Computed values

Q: What does LDA give for a 2D form of GST124 in R3m, no. 160 (1-layer-thick film) (remark: doubtful)?
A: The ionization energy is 4.8 eV.

Task: estimate the PW91 result for the (100) surface of MoNi3 in Pmmn (8.3 Å film).
Answer: density of states within about 0.2 eV of the Fermi level 0.863 states/eV per atom

Q: What does MACE-MPA-0 (machine-learned potential) give for tetragonal sodium thiophosphate in P$\bar{4}$2$_{1}$c, no. 114?
A: The volume is 22 Å³/atom.
In the lab, it shows a volume of 21.44 Å³/atom (300 K, diffraction).

Q: What does HSE give for Sc5Ga3O12 in R3 (remark: doubtful: it includes the strain energy of another functional's geometry)?
A: The energy of mixing from Sc2O3 and Ga2O3 in the R-3c structure is 25.09 meV/atom.

Task: estimate the LDA result for a 2D form of titanium tin selenide TiSnSe$_{4}$ in P2/m, no. 10 (1-layer-thick film) (remark: doubtful: it includes the strain energy of another functional's geometry).
Answer: formation energy -0.6 eV/atom

Q: What does GGA-PBEsol give for G-phase Hf$_{6}$Ni$_{16}$Ge$_{7}$?
A: The formation energy is -0.7 eV/atom.

Q: What does PBE+D3(BJ) give for a sheet of ZrSSe in P3m1 (3 layers) (remark: doubtful)?
A: The ionization energy is 5.8 eV.

Q: What does GGA-PBE give for MgZn2-type LuOs$_{2}$?
A: The formation energy is -0.3 eV/atom.

Task: estimate the LDA result for the (110) surface of TiTaGe2Si2 in F222 (6.3 Å film).
Answer: work function 4.8 eV

Task: estimate the GGA-PBEsol result for a substitutional Sn impurity at the Ni site (Sn$_{Ni}$) in nickel thallium sulfide Ni$_{2}$TlS$_{2}$ in I4/mmm, no. 139 (1 of 10 replaced).
Answer: density of states within about 0.4 eV of the Fermi level 0.802 states/eV per atom

Q: What does GGA-PBEsol give for the (100) surface of ZrO2 in P42/nmc (7.2 Å film)?
A: The theoretical band gap is 3.6 eV.
Measurements on bulk ZrO2 (tetragonal, P42/nmc) find a band gap of 5.8 eV.

Q: What does LDA give for a 2D form of scandium(III) telluride in R$\bar{3}$m, no. 166 (1-layer-thick film)?
A: The theoretical smallest direct gap is 0.947 eV.

Q: What does GGA-PBEsol give for the (100) surface of D022-TiGa3 in I4/mmm (3.8 Å film) (remark: doubtful: it includes the strain energy of another functional's geometry)?
A: The surface energy is 1.6 J/m2.

Task: estimate the GGA-PBE result for intermetallic Mg$_{16}$In$_{2}$Al$_{3}$Sn$_{3}$ in P1, no. 1 (middle pair).
Answer: density of states within about 0.4 eV of the Fermi level 0.411 states/eV per atom

Task: estimate the GGA-PBEsol result for a neutral Al-site vacancy (V$_{Al}$) in intermetallic AgCuAl$_{2}$ in Pmmm, no. 47 (32 atoms/cell).
Answer: density of states within about 0.4 eV of the Fermi level 0.294 states/eV per atom

Task: estimate the GGA-PBEsol result for a substitutional F impurity at the O site (F$_{O}$) (site 1 of 2) in barium zirconate in I4/mcm, no. 140 (1 of 18 replaced).
Answer: lattice constant a 5.926 Å, lattice constant c 8.429 Å, mean distance from the doped site to its 2 nearest neighbours 2.246 Å and change in volume per atom 0.611 %